ordered YSc0.5In1.5N3 (Pm, No. 6) was studied in PET-MAD-S 1.6 (machine-learned potential), where its formation energy from the elements equals -0.98 eV/atom.
A sheet of Y2GeI2 (R-3m) (2 layers) was studied in MACE-MPA-0+D3(BJ) (machine-learned potential), where its cleavage energy equals 0.33 J/m2.
Within DFT (PBEsol), Ga2InScO6 (R3, No. 146) is found to have a V/N of 10.8 Å^3/atom.
Within DFT-LDA, Na3BSe2S (Cc, No. 9) is found to have a V/N of 21.2 Å^3/atom.
Within SevenNet-l3i5+D3(BJ) (machine-learned potential), a sheet of ordered AlTe0.5Se0.5 (R3m, No. 160) (1L) is found to have a cleavage energy of 0.23 J/m2.
A (11-20) slab of Ti2CSn MAX phase (7.9 Å slab) was studied in CHGNet 0.3.0 (machine-learned potential), where its surface energy equals 1.41 J/m2.
A (111) slab of W (7.3 Å slab) was studied in DFT (PBEsol), where its mean distance to the closest neighbouring atom equals 2.584 Å, its slab thickness between the outermost nuclei equals 5.876 Å and its closest atom–atom distance equals 2.514 Å.
Within DFT (PBE), calcite-type AlBO3 is found to have a computed maximum bandgap in the neighbourhood of the Fermi energy of 5.822 eV and a computed gap between the highest occupied and lowest unoccupied levels of 5.822 eV.
Within DFT (PBEsol), a neutral Ni vacancy defect (Vac_Ni) in Ni2CoSi6 (Immm, No. 71) (36 atoms per supercell) is found to have an electronic density of states near the Fermi level (within about 0.4 eV) of 0.218 states/eV per atom.
Fe7Nb3Ta3 (R3m, No. 160) was studied in DFT (PBEsol), where its V/N equals 13.5 Å^3/atom.
C (Fmmm, No. 69) was studied in DFT-LDA, where its V/N equals 8.7 Å^3/atom. In the lab, C (Fmmm) shows a volume of 8.74 Å³/atom (diffraction).
A (110) slab of NaCl-type SrSe (19.7 Å slab) was studied in GLLB-SC, where its computed bandgap energy equals 3.97 eV. Measurements on bulk SrSe (Fm-3m) find a band gap of 3.81 eV (single crystal, optical spectra).
MoZrS4 (Pmmn, No. 59) was studied in DFT-LDA (remark: without LO-TO splitting), where its top zone-centre optical mode equals 397 cm⁻¹.
A (001) film of Co2Pd (about 12 Å thick ({110} on the underlying cubic axes)) was studied in DFT (PBEsol), where its magnetic moment per atom equals 1.31 μ_B/atom.
Within r2SCAN+rVV10, a neutral S-on-Se antisite (S_Se) (next to 3 Ti) in MoTiS2Se2 (P3m1, No. 156) (24 atoms per supercell) (remark: doubtful) is found to have an electronic density of states near the Fermi level (within about 0.4 eV) of 0.203 states/eV per atom.
Within PET-MAD-S 1.6 (machine-learned potential), PtCuAl4 (P4/mmm) is found to have a B0 of 107 GPa.